Computed values

With r²SCAN+rVV10, we obtain for neutral V_{Ga} in Ga2Ag2TeSe3 (space group C2, #5) (at the Ga-rich extreme) a formation energy of 3.27 eV.
With DD-RSH-CAM with spin-orbit coupling, we obtain for palmierite-type Nb2Ba3O8 (space group R-3m, #166) a calculated energy band gap of 7.67 eV.
Calculations on In2S3 (space group I4_1md, #109) with r²SCAN+rVV10 yield a ρ of 3.63 g/cc, an energy relative to the most stable decomposition products of 108 meV per atom and a cohesive energy of the solid of 3.57 eV atom⁻¹. When In2S3 (I41/amd) is measured, the density is 4.63 g/cm³ and the cohesive energy is 3.45 eV per atom (heats of formation).
With r²SCAN+U, we obtain for CrCa2O4 (space group Pnma, #62) a volume of 14.4 A^3/atom.
With r²SCAN+rVV10, we obtain for As2Se3 (space group R-3m) (no spin) a volume of 23.1 A^3/atom. In the lab, As2Se3 (P21/c) shows a volume of 25.93 Å³/atom (diffraction).
Calculations on Ni5ZrO10B2 (space group Pmc2_1, #26) with DFT-r2SCAN yield a G-modulus of 70 GPa and an E-modulus of 184 GPa.
With DFT-HSE06, we obtain for Zn2Si2AsP3 (space group C2, #5) a calculated energy band gap of 1.90 eV.
With r²SCAN+D4, we obtain for 1T-TiSe2 (space group P-3m1) a bulk modulus B_0 of 34 GPa.
Calculations on the (001) surface of ScPd4Au4 (space group I4/mmm) with DFT-r2SCAN yield a surface formation energy of 1.43 J/m2.
With DFT-r2SCAN, we obtain for Mo27N (space group I4/mmm, #139) (spin-restricted) a volume of 15.4 A^3/atom.
Calculations on Mo8BeCa7O32 (space group P1, #1) with DFT-r2SCAN yield a ρ of 4.20 g/cc, an energy relative to the most stable decomposition products of 37 meV per atom and a cohesive energy of the solid of 5.89 eV atom⁻¹.
Calculations on Sr2Ru3O8 (space group C2/m) with DFT-r2SCAN yield a ρ of 5.60 g/cc, an energy relative to the most stable decomposition products of 39 meV per atom and a cohesive energy of the solid of 5.29 eV atom⁻¹.
Calculations on C_{i} in Al3Zr5N (space group P6_3/mcm, #193) with DFT-r2SCAN yield a C binding energy (one added atom) of 0.22 eV, a lattice volume expansion due to a single carbon interstitial of 3.8 Å^3 and a difference in total cell magnetic moment (with minus without one interstitial C atom) of 0.00 μB.
With r²SCAN+rVV10, we obtain for CuLaBaS3 (space group Pnma, #62) a bulk modulus B_0 of 69 GPa.
Calculations on InPr3O (space group Pm-3m, #221) with DFT-r2SCAN yield a G-modulus of 45 GPa and an E-modulus of 113 GPa.
With DFT-r2SCAN, we obtain for Mg5Pr4Ge6 (space group Cmc2_1, #36) a volume of 23.9 A^3/atom.